{"compound": "YAg2", "space_group": "I4/mmm", "method": "PBEsol", "remark": "without LO-TO splitting", "top zone-centre optical mode [cm-1]": 176}
{"compound": "scandium silicide (Sc2Si)", "space_group": "P63/mmc, #194", "system": "on the lattice of Sc2Al", "method": "PBEsol", "remark": "without LO-TO splitting", "top zone-centre optical mode [cm-1]": 271}
{"compound": "rubidium nitride (RbN3)", "space_group": "P4/mmm, #123", "system": "at 4 GPa", "method": "PBEsol", "remark": "without LO-TO splitting", "top zone-centre optical mode [cm-1]": 2203, "expt.": "RbN3 (I4/mcm) at ambient pressure: highest zone-centre phonon = 2008 cm⁻¹ (infrared)"}
{"compound": "ScAlN2", "space_group": "P3m1", "method": "PBEsol", "remark": "without LO-TO splitting", "top zone-centre optical mode [cm-1]": 745}
{"compound": "AlB2-type VB2", "space_group": "P6/mmm, #191", "system": "+0.75% uniaxial strain along [11-20]", "method": "r2SCAN", "remark": "without LO-TO splitting", "top zone-centre optical mode [cm-1]": 931}
{"compound": "chalcopyrite AgGaTe2", "method": "PBEsol", "remark": "without LO-TO splitting", "top zone-centre optical mode [cm-1]": 201}
{"compound": "CaF2-type PtAl2", "method": "PET-OMAD-S (machine-learned potential)", "remark": "without LO-TO splitting", "top zone-centre optical mode [cm-1]": 295}
{"compound": "LaCu2", "space_group": "P6/mmm", "method": "r2SCAN", "remark": "without LO-TO splitting", "top zone-centre optical mode [cm-1]": 182}
{"compound": "Ta2MoN3", "space_group": "P-6m2", "method": "PBEsol", "remark": "without LO-TO splitting", "top zone-centre optical mode [cm-1]": 601}
{"compound": "InAlPAs", "space_group": "P3m1, #156", "system": "+1.2% biaxial strain in the (0001) plane", "method": "PBEsol", "remark": "without LO-TO splitting", "top zone-centre optical mode [cm-1]": 403}
{"compound": "CdZnS2", "space_group": "P-4m2", "system": "-1.2% biaxial strain in the (001) plane", "method": "PET-OMAD-S+D3(BJ) (machine-learned potential)", "remark": "without LO-TO splitting", "top zone-centre optical mode [cm-1]": 323}
{"compound": "Ag-Cu-In compound Ag2CuIn", "space_group": "P-6m2, #187", "method": "PBEsol", "remark": "without LO-TO splitting", "top zone-centre optical mode [cm-1]": 201}
{"compound": "tantalum tungsten nitride (TaW2N3)", "space_group": "P-62m, #189", "method": "r2SCAN", "remark": "without LO-TO splitting", "top zone-centre optical mode [cm-1]": 591}
{"compound": "Ta-W compound TaW2", "space_group": "I4/mmm, #139", "method": "PET-OMAD-S (machine-learned potential)", "remark": "without LO-TO splitting", "top zone-centre optical mode [cm-1]": 197}
{"compound": "ordered In0.5Al0.5N", "space_group": "I-42d, #122", "method": "PET-OMAD-S (machine-learned potential)", "remark": "without LO-TO splitting", "top zone-centre optical mode [cm-1]": 687}
{"compound": "InAl2P2As", "space_group": "P3m1, #156", "method": "PBEsol", "remark": "without LO-TO splitting", "top zone-centre optical mode [cm-1]": 434}
{"compound": "Pt2Si", "space_group": "I4/mmm", "system": "+3.38% shear strain between [100] and [001]", "method": "SevenNet-l3i5 (machine-learned potential)", "remark": "doubtful: this method may have relaxed the cell to another structure than the given one; without LO-TO splitting", "top zone-centre optical mode [cm-1]": 303}
{"compound": "hafnium titanium carbide (Hf2TiC3)", "space_group": "P-3m1, #164", "method": "r2SCAN", "remark": "without LO-TO splitting", "top zone-centre optical mode [cm-1]": 690}
{"compound": "B3N2P", "space_group": "I-4m2, #119", "method": "PBEsol", "remark": "without LO-TO splitting", "top zone-centre optical mode [cm-1]": 1035}
{"compound": "ordered In0.25Ga0.75As", "space_group": "P-4m2, #115", "method": "PBEsol", "remark": "without LO-TO splitting", "top zone-centre optical mode [cm-1]": 262}
{"compound": "tin silicide (SnSi5)", "space_group": "I-4m2, #119", "method": "LDA", "remark": "without LO-TO splitting", "top zone-centre optical mode [cm-1]": 487}
{"compound": "ilmenite-type MgSiO3", "method": "PBEsol", "remark": "without LO-TO splitting", "top zone-centre optical mode [cm-1]": 776, "expt.": "highest zone-centre phonon = 802 cm⁻¹ (powder, 293 K, Raman spectroscopy)"}
{"compound": "Ti2NbCN2", "space_group": "I4mm", "method": "PET-OMat-S (machine-learned potential)", "remark": "without LO-TO splitting", "top zone-centre optical mode [cm-1]": 669}
{"compound": "Ag-Mg-Pd-Sn compound AgMgPdSn", "space_group": "F-43m, #216", "system": "on the lattice of LiMgPdSn", "method": "optB88-vdW", "remark": "without LO-TO splitting", "top zone-centre optical mode [cm-1]": 248}
{"compound": "beryllium zinc sulfide (BeZnS2)", "space_group": "P-4m2, #115", "method": "PET-OMAD-S (machine-learned potential)", "remark": "without LO-TO splitting", "top zone-centre optical mode [cm-1]": 570}
{"compound": "hexagonal MoP", "system": "+4.5% biaxial strain in the (10-10) plane", "method": "r2SCAN", "remark": "without LO-TO splitting", "top zone-centre optical mode [cm-1]": 372, "expt.": "unstrained MoP (P-6m2): highest zone-centre phonon = 409 cm⁻¹ (single crystal, Raman at room temperature)"}
{"compound": "MoSi3C4", "space_group": "P3m1", "method": "GFN1-xTB (tight binding)", "remark": "without LO-TO splitting", "top zone-centre optical mode [cm-1]": 770}
{"compound": "tetragonal YC2", "space_group": "I4/mmm", "system": "+0.75% shear strain between [001] and [100]", "method": "MACE-MPA-0 (machine-learned potential)", "remark": "without LO-TO splitting", "top zone-centre optical mode [cm-1]": 1646}
{"compound": "YP", "space_group": "Fm-3m", "method": "r2SCAN", "remark": "without LO-TO splitting", "top zone-centre optical mode [cm-1]": 237}
{"compound": "ordered Sn0.125Si0.875", "space_group": "P-4m2, #115", "method": "PET-OMAD-S (machine-learned potential)", "remark": "without LO-TO splitting", "top zone-centre optical mode [cm-1]": 482}
{"compound": "cubic BAs", "method": "PBEsol", "remark": "without LO-TO splitting", "top zone-centre optical mode [cm-1]": 695, "expt.": "highest zone-centre phonon = 698 cm⁻¹ (zinc blende, single crystal, 294 K, Raman spectroscopy)"}
{"compound": "α-GeTe", "system": "at 3 GPa", "method": "PET-OMAD-S (machine-learned potential)", "remark": "without LO-TO splitting", "top zone-centre optical mode [cm-1]": 55, "expt.": "GeTe (rhombohedral ferroelectric, R3m) at ambient pressure: highest zone-centre phonon = 127 cm⁻¹ (Raman scattering)"}